First-principles data

Crystal & Space group & experiment & Functional & Average volume per atom [Å³/atom] \\
\hline
orthorhombic BiCu3O8Se2Cl & #59 & volume 14.73 Å³/atom (diffraction) & r2SCAN+rVV10 & 14.5 \\
rhombohedral ZrUN2 & #166 & - & DFT-PBE & 13.2 \\
monoclinic BaSb2 & #11 & volume 35.13 Å³/atom (diffraction) & r2SCAN+rVV10 & 35.3 \\
tetragonal FeF4 (iron(IV) fluoride) & #113 & - & r2SCAN+U & 12.4 \\
monoclinic Hf2CrCN2 & #12 & - & DFT (r2SCAN) & 11.0 \\
Y2Fe3Ir & R-3m & - & DFT-PBE & 16.8 \\
monoclinic VMn2O4 & #8 & - & r2SCAN+U & 11.2 \\
monoclinic TcCrLiO4 & #4 & - & r2SCAN+U & 10.2 \\
triclinic Cu2Li7Cl11 & #2 & - & DFT (r2SCAN) & 19.5 \\
Li8Mn2ON4 & I4/m & - & r2SCAN+rVV10 & 8.7 \\
triclinic Ni4MgSr3Na8F24 & #1 & - & r2SCAN+U & 12.6 \\
monoclinic AuLiI4 & #14 & volume 33.09 Å³/atom (diffraction) & rev-vdW-DF2 & 33.0 \\
monoclinic La4O4SeS & #12 & - & DFT-PBE & 20.4 \\
triclinic CoSr2SbO6 & #2 & - & DFT (r2SCAN) & 12.1 \\
Ba5Co2O10 & I422 & - & r2SCAN+U & 18.8 \\
monoclinic CdNa2H4 & #11 & - & DFT (r2SCAN) & 14.9 \\
orthorhombic Re4W2C3 & #60 & - & DFT (r2SCAN) & 12.0 \\
BaSrIrH5 & P-4m2 & - & DFT (r2SCAN) & 15.2 \\
tetragonal NbCaBaKO5 & #129 & - & DFT (r2SCAN) & 15.7 \\
monoclinic ZnNaH3 & #15 & - & DFT (r2SCAN) & 12.1 \\
Sn2(BF4)F3 & P1 & Sn2(BF4)F3 (P21/c): volume 16.80 Å³/atom (diffraction) & r2SCAN+rVV10 & 14.2 \\
tetragonal ZrBeN2 & #122 & - & DFT (r2SCAN) & 11.4 \\
tetragonal YLa2BC3 & #123 & - & DFT (r2SCAN) & 17.4 \\
monoclinic AlCo2TlO6 & #12 & - & r2SCAN+rVV10 & 11.0 \\